Calculated properties

crystal  symmetry  system  observed  method  remark  result
Y₇CoI₁₂  R3̄  Lu on the Y site (6-fold site), 7.14% Lu doping  -  HSE  -  theoretical largest eigenvalue gap in the neighborhood of the Fermi level 0.853 eV; theoretical gap between the highest occupied and lowest unoccupied levels 0.853 eV
Sc₆InAlN₈  P4̄2m  neutral vacancy on the Sc sublattice (site 3 of 3), 32-atom supercell  -  mBEEF  -  theoretical largest eigenvalue gap in the neighborhood of the Fermi level 2.200 eV; theoretical gap between the highest occupied and lowest unoccupied levels 0.000 eV
Cd₆ZnTe₇  R3m  neutral vacancy on the Te sublattice (site 7 of 7), 42-atom supercell  -  HSE  -  theoretical largest eigenvalue gap in the neighborhood of the Fermi level 1.535 eV; theoretical gap between the highest occupied and lowest unoccupied levels 1.535 eV
monoclinic Ga2S3  Cc  Be substituting for Ga (site 2 of 2), 1 in 12  undoped Ga2S3 (Cc): band gap 3.2 eV  GGA-PBEsol  -  theoretical largest eigenvalue gap in the neighborhood of the Fermi level 1.841 eV; theoretical gap between the highest occupied and lowest unoccupied levels 0.000 eV
BaCu₂O₂  I4₁/amd  Ag on the Cu site, 1 in every 12 substituted  -  DD-PBE0  -  theoretical largest eigenvalue gap in the neighborhood of the Fermi level 2.813 eV; theoretical gap between the highest occupied and lowest unoccupied levels 2.813 eV
In5AlP5As  Cm  Sb substituting for P (site 1 of 5), 1 in 15  -  HSE  -  theoretical largest eigenvalue gap in the neighborhood of the Fermi level 1.404 eV; theoretical gap between the highest occupied and lowest unoccupied levels 1.404 eV
MgHgS2  I-42d  As substituting for S, 1 in 16  -  AM05  doubtful  theoretical largest eigenvalue gap in the neighborhood of the Fermi level 1.014 eV
tetragonal lead titanium oxide  -  P on the Ti site, 1 in every 8 substituted  -  r²SCAN  doubtful  theoretical largest eigenvalue gap in the neighborhood of the Fermi level 2.050 eV
strontium dialuminate  C2/c  -  SrAl4O7 (C2/c): optical gap 5.11 eV (powder, doped with 15% Dy3+, combustion synthesis, UV absorption)  CAM-B3LYP  -  theoretical largest eigenvalue gap in the neighborhood of the Fermi level 8.721 eV; theoretical gap between the highest occupied and lowest unoccupied levels 8.721 eV
BiGaO₃  Pmc2₁  -  -  DFT-LDA  -  theoretical largest eigenvalue gap in the neighborhood of the Fermi level 2.410 eV; theoretical gap between the highest occupied and lowest unoccupied levels 2.410 eV
Pb7S5SeTe  Imm2  neutral Te-on-Pb antisite (site 7 of 7), 28-atom cell  -  r²SCAN  -  theoretical largest eigenvalue gap in the neighborhood of the Fermi level 0.315 eV; theoretical gap between the highest occupied and lowest unoccupied levels 0.315 eV
Al₆C₃N₂  R3̄m  -  -  HSEsol  -  theoretical largest eigenvalue gap in the neighborhood of the Fermi level 0.356 eV; theoretical gap between the highest occupied and lowest unoccupied levels 0.356 eV
titania-II  -  -  TiO2 (Pbcn): band gap 3.18 eV (powder, nanostructure, valence-loss EELS and UV-VIS diffuse reflectance)  HSE  -  theoretical largest eigenvalue gap in the neighborhood of the Fermi level 4.193 eV; theoretical gap between the highest occupied and lowest unoccupied levels 4.193 eV
In4Al4P3As5  Cm  neutral P-on-As antisite (site 2 of 5), 32-atom cell  -  RS-DDH  -  theoretical largest eigenvalue gap in the neighborhood of the Fermi level 1.472 eV; theoretical gap between the highest occupied and lowest unoccupied levels 1.472 eV
YScAl₂N₄  R3m  -  -  DD-PBE0  -  theoretical largest eigenvalue gap in the neighborhood of the Fermi level 1.156 eV; theoretical gap between the highest occupied and lowest unoccupied levels 1.156 eV
Cd2Hg3S3Se2  Imm2  neutral Se vacancy (site 1 of 2), 30-atom cell  -  HISS+SOC  -  theoretical largest eigenvalue gap in the neighborhood of the Fermi level 1.692 eV; theoretical gap between the highest occupied and lowest unoccupied levels 1.692 eV
NaAg₃TiTe₄  P4̄3m  Mg on the Ag site, 1 in every 12 substituted  -  MS1  -  theoretical largest eigenvalue gap in the neighborhood of the Fermi level 0.438 eV; theoretical gap between the highest occupied and lowest unoccupied levels 0.236 eV
perovskite lanthanum indium oxide  -  -  -  DD-PBE0+SOC  -  theoretical largest eigenvalue gap in the neighborhood of the Fermi level 4.827 eV; theoretical gap between the highest occupied and lowest unoccupied levels 4.827 eV
HfSn₂GeO₈  Cm  -  -  TASK  -  theoretical largest eigenvalue gap in the neighborhood of the Fermi level 4.088 eV; theoretical gap between the highest occupied and lowest unoccupied levels 4.088 eV
orthorhombic lead zirconium oxide  -  -  -  DFT-LDA  -  theoretical largest eigenvalue gap in the neighborhood of the Fermi level 2.780 eV; theoretical gap between the highest occupied and lowest unoccupied levels 2.780 eV
Na2MgAlF7  Imma  neutral F vacancy (next to 2 Mg), 44-atom cell  -  PBE0-1/3  -  theoretical largest eigenvalue gap in the neighborhood of the Fermi level 7.052 eV; theoretical gap between the highest occupied and lowest unoccupied levels 2.748 eV; net spin magnetization integrated over the cell 1 Bohr magnetons; largest local spin magnetic moment μ_spin 0.027 Bohr magnetons
Sr₂MgTeO₆  C2/m  -  -  r2SCAN+rVV10  -  theoretical largest eigenvalue gap in the neighborhood of the Fermi level 3.646 eV; theoretical gap between the highest occupied and lowest unoccupied levels 3.646 eV
MgZn₃O₄  Pmc2₁  N on the O site (site 3 of 4), 1 in every 16 substituted  Mg0.25Zn0.75O (alloy, wurtzite, P63mc): band gap 3.8 eV (film, 300 K, optical absorption)  DFT-LDA  -  theoretical largest eigenvalue gap in the neighborhood of the Fermi level 0.713 eV; theoretical gap between the highest occupied and lowest unoccupied levels 0.000 eV
Mg₂HgZn₅S₈  P3m1  neutral vacancy on the S sublattice (site 8 of 8), 64-atom supercell  -  GGA-PBEsol  -  theoretical largest eigenvalue gap in the neighborhood of the Fermi level 1.099 eV; theoretical gap between the highest occupied and lowest unoccupied levels 1.099 eV
Ag₂CdP₂S₆  -  neutral P antisite on the S site in a sheet, 33-atom supercell  -  HISS  -  theoretical largest eigenvalue gap in the neighborhood of the Fermi level 1.601 eV; theoretical gap between the highest occupied and lowest unoccupied levels 1.569 eV; net spin magnetization integrated over the cell 1 Bohr magnetons; largest local spin magnetic moment μ_spin 0.383 Bohr magnetons
Sn₃Si₄Ge₇  Imm2  Al on the Si site (site 4 of 4), 1 in every 8 substituted  -  r²SCAN  -  theoretical largest eigenvalue gap in the neighborhood of the Fermi level 0.219 eV; theoretical gap between the highest occupied and lowest unoccupied levels 0.000 eV
Mg₂STe  I4̄2d  -  -  DSH  -  theoretical largest eigenvalue gap in the neighborhood of the Fermi level 3.993 eV; theoretical gap between the highest occupied and lowest unoccupied levels 3.993 eV
Sc4InGaN6  Pmm2  -  -  WC  -  theoretical largest eigenvalue gap in the neighborhood of the Fermi level 0.703 eV; theoretical gap between the highest occupied and lowest unoccupied levels 0.703 eV
GaAl3N4  Cc  Zn substituting for Ga, 1 in 4  GaAl3N4 (alloy, P63mc): band gap 5.2 eV (film, doped, 295 K, photoluminescence)  GGA-PBEsol  doubtful: the moment doesn't fit the electron count, so bands are partly filled on this k-mesh  theoretical largest eigenvalue gap in the neighborhood of the Fermi level 2.908 eV; theoretical gap between the highest occupied and lowest unoccupied levels 0.000 eV
Ba3In2O5Cl2  I4/mmm  neutral Cl vacancy, 24-atom cell  -  PBEsol0  -  theoretical largest eigenvalue gap in the neighborhood of the Fermi level 1.493 eV; theoretical gap between the highest occupied and lowest unoccupied levels 0.000 eV
TaNb₃O₁₀  P1  -  -  HSE  -  theoretical largest eigenvalue gap in the neighborhood of the Fermi level 3.815 eV; theoretical gap between the highest occupied and lowest unoccupied levels 3.815 eV
Y₂C₃N₆  C2/m  Ag on the Y site, 1 in every 6 substituted  -  AM05  -  theoretical largest eigenvalue gap in the neighborhood of the Fermi level 2.355 eV; theoretical gap between the highest occupied and lowest unoccupied levels 0.000 eV